1. InP3 (space group R-3m): DFT-r2SCAN lattice constant a 7.478 Å, lattice constant c 10.11 Å, density 4.230 g/cm³, mean distance to the nearest neighbour 2.312 Å [expt.: a = 7.449, c = 9.885 Å]
2. MoHfN2 (space group P-3m1): DFT-PBEsol (remark: doubtful) density of states within about 0.2 eV of the Fermi level 0.259 states/eV per atom
3. Sn2Ag3Co3 (space group Pmm2): DFT-PBE longest distance from Sn to its first shell of neighbours 3.096 Å
4. NiCoMo2Si2 (space group R-3m), ε_[11-20] = +0.75%, uniaxial: optB88-vdW density of states within about 0.2 eV of the Fermi level 0.642 states/eV per atom
5. W2Ta4HfC7 (space group R3m), +1.5% biaxial strain parallel to (0001): DFT-r2SCAN volume 11.3 Å³ per atom
6. Al2Ga3InP6 (space group P-4m2), -3% biaxial strain parallel to (110): PBE0@PBE theoretical band gap 2.45 eV
7. NbSSe, sheet, +1% biaxial strain in its plane: DFT-PBEsol (remark: doubtful) work function 5.90 eV
8. palmierite-type Nb2Ba3O8 (space group R-3m): PET-OMAD-S (machine-learned potential) volume 17.1 Å³ per atom [expt.: volume 17.29 Å³/atom (diffraction)]
9. AlBN2 (space group P-4m2): PW91 mean electron mass 0.42 electron masses
10. ordered Sc0.8In0.2N (space group R-3m), -0.75% biaxial strain parallel to (10-10): DFT-PBE theoretical band gap 0.46 eV
11. Bi5SbSe4Te5 (space group Cm), +2.4% biaxial strain parallel to (001): PBE+D3(BJ) longest distance from Sb to its first shell of neighbours 3.190 Å, strain normal to the (001) plane -2.749 %
12. Li6S2HCl (space group C2): DFT-PBE (remark: doubtful) hole mass (harmonic mean over directions) 1.756 m_e